Calculated properties

formula & symmetry & case & functional & calculated band-gap energy [eV] & experiment \\
\hline
cubic ZrN (110) & - & film 14.5 angstroms in thickness & DFT (r2SCAN) & 0.00 & bulk ZrN (NaCl type, Fm-3m): band gap = 0 eV (a metal, no gap) \\
Pb3STe2 & P-3m1 & (10-10) surface, 7.8 Å film & DFT (PBE) & 0.55 & - \\
BaSrF$_{2}$I$_{2}$ & - & atomically thin sheet & PBE0@PBE & 6.28 & - \\
Hf$_{2}$ZrS$_{3}$Se$_{3}$ & #8 & atomically thin sheet, number of layers: 2 & vdW-DF-C09 & 0.54 & - \\
M'-YTaO$_{4}$ & - & - & DFT (PBE) & 4.03 & optical gap = 5.1 eV (at an unstated temperature, from absorption and luminescence, on a powder) \\
MnP-type PdGe & Pnma & (100) surface, 5.9 Å film & DFT (PBE) & 0.00 & - \\
Ga$_{2}$YInAl$_{2}$N$_{6}$ & #8 & - & HSE06@PBE & 2.73 & - \\
RbLuSe$_{2}$ (11$\bar{2}$0) & #166 & film 8.3 angstroms in thickness & HSE06@PBE & 3.02 & - \\
Ga$_{4}$Al$_{2}$Sb$_{3}$N$_{3}$ & #6 & - & DFT (r2SCAN) & 0.00 & - \\
Ge$_{2}$STe (010) & #8 & film 6.0 angstroms in thickness & DFT (PBEsol) & 0.56 & - \\
rutile SnO$_{2}$ (110) & #136 & film 6.8 angstroms in thickness & DFT-LDA & 0.99 & bulk SnO2 (rutile, P42/mnm): band gap = 3.7 eV \\
In$_{4}$Al$_{3}$GaN$_{8}$ & #6 & - & HSE06@PBE & 1.75 & - \\
ZrSnS$_{4}$ & #10 & atomically thin sheet, layer count 1 & HSEsol & 1.01 & - \\
Zn$_{2}$Hg$_{2}$S$_{3}$Se & #25 & - & PBEsol0 & 1.53 & - \\
Ru & #63 & - & MS2 & 0.00 & Ru (hexagonal, P63/mmc): band gap = 0 eV (a metal, no gap) \\
Zr3ScInGa & P3m1 & - & DFT (PBE) & 0.00 & - \\